According to r2SCAN+D3(BJ), Ca replacing Na in Ba2LiNaH6 in P4/mmm, no. 123 (sublattice concentration 1/4) has a theoretical largest gap near EF of 2.639 eV and a theoretical energy gap between occupied and unoccupied states of 0.000 eV. At the HSE level, Mo replacing Nb (site 2 of 2) in triclinic NbBiO4 (sublattice concentration 1/4) shows a theoretical largest gap near EF of 2.616 eV and a theoretical energy gap between occupied and unoccupied states of 0.000 eV. Experiment gives undoped NbBiO4 (P-1) a band gap of 3.36 eV (powder, diffuse reflectance). According to HSE06+D3(BJ), C replacing N in ThNAt in P4/nmm, no. 129 (sublattice concentration 1/8) has a theoretical largest gap near EF of 2.515 eV, a theoretical energy gap between occupied and unoccupied states of 0.000 eV, a total spin moment ms of the cell of 1 Bohr magnetons and a largest local spin magnetic moment μ_spin of 0.493 Bohr magnetons. At the r²SCAN level, N substituting for O (site 1 of 2) in Rb4RhO5 in I4 (1 in 15) shows a theoretical largest gap near EF of 0.637 eV and a theoretical energy gap between occupied and unoccupied states of 0.637 eV. According to M11-L, KICl2 in R-3m has a theoretical largest gap near EF of 2.343 eV and a theoretical energy gap between occupied and unoccupied states of 2.343 eV. At the r2SCAN+D3(BJ) level, okayamalite (Ca2B2SiO7) shows a theoretical largest gap near EF of 6.688 eV and a theoretical energy gap between occupied and unoccupied states of 6.688 eV. At the HSE level, a neutral H vacancy in B2 RbH (32 atoms/cell) shows a theoretical largest gap near EF of 2.118 eV, a theoretical energy gap between occupied and unoccupied states of 1.071 eV, a total spin moment ms of the cell of 1 Bohr magnetons and a largest local spin magnetic moment μ_spin of 0.013 Bohr magnetons. Experimentally, undoped RbH (Fm-3m) has a band gap of 4.91 eV (powder, optical transmission). According to HSE, Al replacing Si (next to 4 C) in GeSi5C5Sn in P2, no. 3 (sublattice concentration 1/10) has a theoretical largest gap near EF of 0.449 eV and a theoretical energy gap between occupied and unoccupied states of 0.000 eV. At the HSE level, Se replacing S in CrKS2O8 in P-3, no. 147 (sublattice concentration 1/6) shows a theoretical largest gap near EF of 4.913 eV, a theoretical energy gap between occupied and unoccupied states of 4.913 eV, a total spin moment ms of the cell of 9 Bohr magnetons and a largest local spin magnetic moment μ_spin of 2.597 Bohr magnetons. According to DD-RSH-CAM, Al6Ge5 in R-3c, no. 167 has a theoretical largest gap near EF of 0.612 eV and a theoretical energy gap between occupied and unoccupied states of 0.612 eV. At the LDA level, C replacing N in Ba4N2FBr in R-3m, no. 166 (sublattice concentration 1/8) (remark: doubtful) shows a theoretical largest gap near EF of 0.528 eV. At the HSE level, ilmenite-type ZnGeO3 shows a theoretical largest gap near EF of 4.424 eV and a theoretical energy gap between occupied and unoccupied states of 4.424 eV. According to rev-vdW-DF2, a neutral O vacancy (site 1 of 4) in O2I in P21/c, no. 14 (24 atoms/cell) has a theoretical largest gap near EF of 1.435 eV and a theoretical energy gap between occupied and unoccupied states of 1.435 eV. At the HISS level, SnGe3O8 in P2/m, no. 10 shows a theoretical largest gap near EF of 4.899 eV and a theoretical energy gap between occupied and unoccupied states of 4.899 eV. According to r²SCAN, Li5NBr2 in Immm, no. 71 has a theoretical largest gap near EF of 2.731 eV and a theoretical energy gap between occupied and unoccupied states of 2.731 eV. At the DD-PBE0+SOC level, Rh replacing In in orthorhombic InLaO3 in Pnma, no. 62 (sublattice concentration 1/8) shows a theoretical largest gap near EF of 4.156 eV and a theoretical energy gap between occupied and unoccupied states of 4.156 eV. At the r²SCAN level, Ag substituting for Hg in CdHg2S3 in Cmc21 (1 in 12) shows a theoretical largest gap near EF of 0.435 eV and a theoretical energy gap between occupied and unoccupied states of 0.000 eV. According to rVV10, a neutral Li interstitial in Sc2Br2Cl in C2/m (30-atom cell) (remark: doubtful: the moment doesn't fit the electron count, so bands are partly filled on this k-mesh) has a theoretical largest gap near EF of 0.564 eV and a theoretical energy gap between occupied and unoccupied states of 0.000 eV. At the PBEsol+D3(BJ) level, P replacing Si in CuSiO3 in Pmma, no. 51 (25% P-doped) (remark: not the ground state) shows a theoretical largest gap near EF of 1.098 eV and a theoretical energy gap between occupied and unoccupied states of 0.000 eV. Experiment gives undoped CuSiO3 (dehydrated dioptase, R-3) a band gap of 3.52 eV (powder, 300 K, UV-VIS reflectance). At the HISS level, Se replacing S (next to 3 Hg and 1 Zn) in Zn3HgS3Te in P3m1, no. 156 (sublattice concentration 1/12) shows a theoretical largest gap near EF of 1.134 eV and a theoretical energy gap between occupied and unoccupied states of 1.134 eV. At the HSE level, HgCdSSe in Cm, no. 8 shows a theoretical largest gap near EF of 0.834 eV and a theoretical energy gap between occupied and unoccupied states of 0.834 eV. According to HSE, ZnNiLa2O6 in C2/m, no. 12 has a theoretical largest gap near EF of 2.068 eV and a theoretical energy gap between occupied and unoccupied states of 2.068 eV. At the HSE level, a neutral O interstitial in AgAlO2 in I-42d (32-atom cell) shows a theoretical largest gap near EF of 1.477 eV and a theoretical energy gap between occupied and unoccupied states of 0.985 eV. Experiment gives AgAlO2 (Pna21) an optical gap of 2.8 eV (give or take 0.1, at an unstated temperature, by diffuse reflectance, on a powder). At the r²SCAN level, Se replacing Br in PtK2Br4 in P4/mmm, no. 123 (sublattice concentration 1/16) (remark: doubtful) shows a theoretical largest gap near EF of 0.746 eV. According to GGA-PBEsol, neutral Te on the Se site in Ca2SeTe in P4/mmm, no. 123 (32 atoms/cell) has a theoretical largest gap near EF of 1.478 eV and a theoretical energy gap between occupied and unoccupied states of 1.478 eV. According to r2SCAN+rVV10, As substituting for Ta in M-type LuTaO4 in C2/c (1 in 4) has a theoretical largest gap near EF of 4.843 eV and a theoretical energy gap between occupied and unoccupied states of 4.843 eV. According to r2SCAN+D3(BJ)-ATM, Se replacing N in Al2InNP2 in I-4m2, no. 119 (sublattice concentration 1/5) has a theoretical largest gap near EF of 0.835 eV and a theoretical energy gap between occupied and unoccupied states of 0.000 eV. According to GGA-PBEsol, Ge2Si3 in I-4m2, no. 119 has a theoretical largest gap near EF of 0.346 eV and a theoretical energy gap between occupied and unoccupied states of 0.346 eV. At the B1WC level, a neutral O vacancy (site 4 of 4) in Mg5Zn3O8 in P2/m (32-atom cell) shows a theoretical largest gap near EF of 2.604 eV and a theoretical energy gap between occupied and unoccupied states of 2.604 eV. According to HSE, Pb replacing Tl (site 1 of 2) in Tl2LaRbI6 in R3, no. 146 (sublattice concentration 1/6) has a theoretical largest gap near EF of 2.691 eV, a theoretical energy gap between occupied and unoccupied states of 0.742 eV, a total spin moment ms of the cell of 1 Bohr magnetons and a largest local spin magnetic moment μ_spin of 0.362 Bohr magnetons. According to HSE, Sb replacing Se (site 4 of 4) in Pb4Mg3S3Se4 in Cm, no. 8 (sublattice concentration 1/12) has a theoretical largest gap near EF of 0.497 eV and a theoretical energy gap between occupied and unoccupied states of 0.000 eV. According to HSE, AuK3Se2 in R-3c, no. 167 has a theoretical largest gap near EF of 3.013 eV and a theoretical energy gap between occupied and unoccupied states of 3.013 eV.